Calculated properties

Calculations on palladium ([111] axis strained uniaxially by +0.8%) with optB88-vdW yield an in-plane ρλ product of 4.271 10⁻¹⁶ Ω m², a product of resistivity and electron mean free path along the c direction of 4.656 10⁻¹⁶ Ω m², a strain energy of 0.489 meV per atom and a uniaxial stress (tension positive) of 1.305 GPa.
Calculations on Al₂Ga₅InO₁₂ [P1] with DFT (LDA) yield an electron effective mass m* of 0.26 m0.
With PET-MAD-S 1.6 (machine-learned potential), we obtain for Cs2PdF6 [P-3m1] (at 5 GPa) a volume of 16.2 Å^3/atom. As measured, Cs2PdF6 (Fm-3m) at ambient pressure has a volume of 20.25 Å³/atom (diffraction).
With DFT-HSE06, we obtain for As₄Li₄MgZn₃ [P4̄3m] (remark: doubtful: it includes the strain energy of another functional's geometry) an alloy formation enthalpy from the F4̄3m parent compounds LiMgAs and LiZnAs of 9.025 meV per atom.
Calculations on C₄Mo₃Ti₄Zr [R3m] with DFT-PBEsol (remark: doubtful: the cell is unstable against strain in DFT) yield a C11 of 226.1 GPa, a C12 of 176.1 GPa, a C13 of 147.7 GPa, a C33 of 285.5 GPa and a C44 of 11.83 GPa.
Calculations on Cd₂SSe [R3m] (+3% biaxial strain parallel to (0001)) with DFT-HSE06 yield a calculated E_gap of 1.58 eV.
With DFT-HSE06, we obtain for GeO₄Si [C222₁] an E_form of -2.29 eV atom⁻¹.
With r2SCAN+rVV10, we obtain for Pt3Cu2 [R-3m] (at 8 GPa) a mean density of states in a window of roughly ±0.2 eV centred on EF of 0.738 states/eV per atom.
Calculations on yttrium oxyorthogermanate [Cmc2₁] with r2SCAN+rVV10 yield a calculated minimum direct band gap of 2.927 eV.
Calculations on HgMg₃S₄ [P4̄3m] (+1% biaxial strain parallel to (110)) with PBEsol+D4 yield a static εr of 8.7.
Calculations on Zn4SSe3 [Cm] with DFT-HSE06 yield a calculated minimum direct band gap of 2.505 eV.
With DFT-PBEsol, we obtain for Ba3As2Sb [P-62m] an E_form of -1.03 eV atom⁻¹.